Computed values

## ordered W₀.₅Mo₀.₅S₁.₅Se₀.₅ (P3m1), sheared by +6.75% between the [11̄00] and [112̄0] axes
PBEsol0 results
calculated band gap: 1.94 eV

## BaYAgCuO5 (P4mm)
SCAN results
net magnetic moment: 0.09 μB per atom

## α-lithium aluminate (R3̄m), +1% uniaxial deformation along [0001]
GW (G0W0@PBE) results
calculated band gap: 9.24 eV

## VTa2NbO8 (Cmmm), -2% biaxial strain in the (010) plane
DFT (PBEsol) results
net magnetic moment: 0.24 μB per atom

## TiGeSi (F222)
DFT (r2SCAN) results
lattice constant a: 4.907 Å
lattice constant b: 8.436 Å
lattice constant c: 8.635 Å
density: 5.522 g/cm³
mean distance to the nearest neighbour: 2.578 Å

## CuSrH3 (Pm-3m)
DFT (PBEsol) results
remark: without LO-TO splitting
highest zone-center phonon frequency: 1022 cm⁻¹

## magnesium manganite (Fddd)
DFT (PBE) results
mean electron effective mass: 1.06 electron masses

## BaTaNb₂O₆ (Amm2)
MACE-MPA-0 (machine-learned potential) results
volume: 13.7 Å³ per atom

## TaSiC₂ (Pm), -2.25% strain along the [001] axis, no transverse cell relaxation
DFT (r2SCAN) results
density of states within about 0.4 eV of the Fermi level: 0.307 states/eV per atom
energy relative to the unstrained cell: 6.863 meV/atom
uniaxial stress, positive in tension: -7.996 GPa

## PtPdGa₂ (P4/mmm)
AM05 results
lowest optical phonon at the zone centre (negative if imaginary): 58.28 cm⁻¹

## alpha-silicon nitride (P31c), -1.6% uniaxial deformation along [112̄0]
HSE06@PBE results
calculated smallest direct gap: 6.224 eV
measured: unstrained Si3N4 (P31c): optical gap 5.6 eV (powder, diffuse reflectance edge)

## ScZn₂ (I4/mmm)
DFT (PBEsol) results
lowest optical phonon at the zone centre (negative if imaginary): 148.2 cm⁻¹

## CrPtS₄ (P2/m), +0.75% uniaxial deformation along [001]
rev-vdW-DF2 results
longest distance from S to its first shell of neighbours: 2.414 Å
mean transverse strain: -0.242 %

## W₆Mo (Fmmm), under biaxial strain of -1% in the (010) plane
DFT (PBE) results
volume: 16.0 Å³ per atom

## TaRe (Cmmm), +0.5% uniaxial strain along [010]
DFT (LDA) results
remark: without LO-TO splitting
highest zone-center phonon frequency: 211 cm⁻¹

## 2H-CuInO2 (P63/mmc), -3.6% biaxial strain in the (0001) plane, other dimensions held
DFT (PBEsol) results
remark: without LO-TO splitting
highest zone-center phonon frequency: 773 cm⁻¹
measured: unstrained CuInO2 (3-layer polytype, R-3m): highest zone-centre phonon 678 cm⁻¹ (powder, Raman)

## ordered Cs₀.₅Na₀.₅F (R3̄m)
DFT (PBE) results
calculated band gap: 5.46 eV

## Hf₂Ti₂CN₃ (Pmm2), +3% (010) biaxial strain, out-of-plane dimension fixed
DFT (PBE) results
calculated band gap: 0.00 eV

## yttrium fluoride (Pm3̄m)
DFT (LDA) results
volume: 19.7 Å³ per atom
measured: YF3 (Pnma): volume 11.96 Å³/atom (diffraction)

## Sr₄Bi₂O (I4/mmm)
MACE-MPA-0 (machine-learned potential) results
volume: 32.0 Å³ per atom

## AgCuO (Cmme), +3.6% uniaxial deformation along [001]
DFT (LDA) results
remark: doubtful: it relaxed to a cell whose proportions differ from the given one's by over 8%
energy relative to the unstrained cell: 0.447 meV/atom
uniaxial stress, positive in tension: 0.287 GPa

## Pd₂Ge (P6₃/mmc)
DFT (PBEsol) results
density of states within about 0.2 eV of the Fermi level: 0.524 states/eV per atom

## CrFe₂ (Fmmm), under biaxial strain of +1% in the (001) plane
MEAM (force field) results
volume: 11.9 Å³ per atom

## NbWTe₄ (P6̄m2)
LDA (VWN) results
calculated band gap: 0.00 eV

## In₂AlSb₃ (P3m1)
GW (G0W0@PBE) results
calculated smallest direct gap: 0.745 eV

## Sr₂ZrRuO₆ (P4/mmm)
DFT (PBE) results
density: 5.693 g/cm³
mean distance to the nearest neighbour: 2.174 Å
lattice constant a: 4.079 Å
lattice constant c: 8.127 Å
mean distance from the Ru site to its 6 nearest neighbours: 2.017 Å

## manganese (I4̄3m)
PET-OMat-S (machine-learned potential) results
volume: 11.2 Å³ per atom
measured: volume 12.21 Å³/atom (298 K, diffraction)

## copper peroxide (Fd3̄m), under biaxial strain of -2% in the (001) plane
DFT (PBEsol) results
density of states within about 0.4 eV of the Fermi level: 1.042 states/eV per atom
largest spin moment on one atom: 0.000 μB

## Ca₂MnCoO₆ (P4/mmm)
DFT (PBEsol) results
density of states within about 0.2 eV of the Fermi level: 0.555 states/eV per atom
spin polarisation near the Fermi level: 10.47 %
largest spin moment on one atom: 2.405 μB

## Nb6AlAs (Pm-3)
DFT (PBE) results
calculated band gap: 0.00 eV

## GeSi₅C₆ (P3m1), -1.5% uniaxial deformation along [112̄0]
GFN1-xTB (tight binding) results
calculated smallest direct gap: 2.951 eV

## delta-Al₃Pd₂
EAM (force field) results
volume: 17.7 Å³ per atom